- face-centered cubic Pt(110)/monoclinic LuTaO4(010): r²SCAN+rVV10 with HSE06 band edges (remark: this method failed a lab check: a barrier's change between two metals on one substrate) electron barrier 1.81 eV, hole barrier 3.90 eV
- hexagonal Hf(0001)/cubic SrTiO3(100): r²SCAN+rVV10 with HSE06 band edges (remark: this method failed a lab check: a barrier's change between two metals on one substrate) electron barrier 0.0446 eV, hole barrier 3.29 eV
- In(101)/orthorhombic perovskite-type LaScO3(001): r²SCAN+rVV10 with HSE06 band edges electron barrier 2.29 eV
- cubic CeO2(110) covered by zinc-blende AgI(110): r²SCAN+rVV10 work of separation 0.516 J/m², shortest distance across 2.24 Å, interface dipole 2.03 eV
- Fd-3m TiW(100) [bcc (100)] on P42/mnm ZnSb2O6(100): r²SCAN+rVV10 with HSE06 band edges (remark: this method failed a lab check: a barrier's change between two metals on one substrate) electron barrier -0.394 eV, hole barrier 3.21 eV
- Sr3Ir/a-ZrO2 stack: r2SCAN meta-GGA (remark: a learned potential made the glass; this method failed a lab check: effective work function on HfO₂) effective work function 3.52 eV
- TaVC in P3m1, partner: Cu(111): r2SCAN meta-GGA work of adhesion to Cu(111) by r2SCAN 3.82 J/m²
- double-layer SiAs2: r²SCAN+rVV10 work of separation 0.295 J/m², shear stiffness 14.1 GPa/nm, gap between the layers' outermost nuclei 1.44 Å
- Fm-3m LiF(100) on P42/mnm GeO2(100): r²SCAN+rVV10 with HSE06 band edges valence offset (film less substrate) -2.46 eV, conduction offset (film less substrate) 5.64 eV
- InSe(0001) [P63/mmc]/hexagonal LaBr3(10-10): r²SCAN+rVV10 with HSE06 band edges valence offset (film less substrate) 1.99 eV, conduction offset (film less substrate) -1.29 eV
- cubic NaCl(110)/rhombohedral KPrO2(10-14): r²SCAN+rVV10 with HSE06 band edges (remark: 4f levels left out) valence offset (film less substrate) -1.60 eV, conduction offset (film less substrate) 0.0629 eV
- normal spinel magnesium orthostannate: r2SCAN meta-GGA bulk modulus 158 GPa
- Fe(110)/TaN(10−10) (tungsten carbide type): r²SCAN+rVV10 work of separation 3.26 J/m², work of adhesion (at most twice the metal's surface energy) 3.26 J/m², contact angle 81.4 degrees, spacing 1.73 Å
- tetragonal Cu2CdSnS4(103) covered by tetragonal MoO2(100): r²SCAN+rVV10 (remark: this method failed a lab check: work of separation) work of separation 0.730 J/m²
- I4/mmm TiH2(101) on Fm-3m MgS(100): r²SCAN+rVV10 with HSE06 band edges (remark: this method failed a lab check: a barrier's change between two metals on one substrate) electron barrier 1.34 eV, hole barrier 2.49 eV
- C3 Pa1 Y1 in No. 129: r2SCAN meta-GGA net magnetic moment 0.00 μB per atom
- orthorhombic AlGaN2(110) [wurtzite (10-10)] covered by orthorhombic CrB(111), lattice match 2: r²SCAN+rVV10 (remark: this method failed a lab check: work of separation) work of separation 2.32 J/m²
- orthorhombic CaTiO3(001)/mullite-type Bi2Al4O9(010): r²SCAN+rVV10 with HSE06 band edges valence offset (film less substrate) -0.206 eV, conduction offset (film less substrate) -0.139 eV
- cubic NaF(100) covered by cubic LaSn3(100): r²SCAN+rVV10 shortest distance across 2.69 Å, interface dipole 1.90 eV
- cubic perovskite SrMnO3(110)/cubic CeO2(110): r²SCAN+rVV10 with HSE06 band edges valence offset (film less substrate) 0.0428 eV, conduction offset (film less substrate) -1.48 eV
- C3 Sc1 Ti2 in No. 139: r2SCAN meta-GGA bulk modulus 220 GPa
- rhombohedral RbHoS2(10-14)/tetragonal AlInP2(100) [zincblende (110)]: r²SCAN+rVV10 with HSE06 band edges (remark: 4f levels left out) valence offset (film less substrate) -0.774 eV, conduction offset (film less substrate) 0.194 eV
- F-43m InP(110) on F-43m CuI(110): r²SCAN+rVV10 work of separation 1.07 J/m², shortest distance across 2.20 Å, interface dipole 0.0390 eV
- 1L-WSeS/1L-HfSe2: r²SCAN+rVV10 with HSE06 band edges (remark: this method failed a lab check: barrier for holes) hole barrier from the lower sheet into the upper 0.0307 eV
- Ga1 Pr1 Rh4 in No. 191: DFT (PBEsol) formation energy -0.50 eV per atom
- cubic ZnAl2O4(111)/orthorhombic NdBO3(011): r²SCAN+rVV10 with HSE06 band edges (remark: 4f levels left out) valence offset (film less substrate) 0.694 eV, conduction offset (film less substrate) 0.310 eV
- rhombohedral Ga2O3(01-12) covered by orthorhombic Nb2B3(010): r²SCAN+rVV10 shortest distance across 2.16 Å, interface dipole -0.264 eV
- Nb2 S1 Si1 in No. 25: r2SCAN meta-GGA mass that the first step takes up as Al 2.2 %
- rutile germania in No. 136: HSE06 hybrid DFT computed least direct gap 3.74 eV, computed band gap with spin-orbit coupling 3.74 eV [measured: band gap = 4.68 eV (rutile, 10 K, optical absorption), optical gap = 5.35 eV (rutile, direct-allowed transition)]
- PdCoO2 on InAs(110): r²SCAN with HSE06 band edges (remark: this method failed a lab check: a barrier's change between two contacts on one III–V crystal; this method failed a lab check: a barrier's change between two nitrides or other such compounds on Si or Ge) electron barrier -0.225 eV, hole barrier 0.474 eV
- strontium nitride fluoride (Sr2NF) in No. 141: r2SCAN meta-GGA volume 18.9 Å³ per atom
- 1L-MoTe2/1L-PdS2: r²SCAN+rVV10 with HSE06 band edges (remark: this method failed a lab check: barrier for holes) hole barrier from the lower sheet into the upper -1.08 eV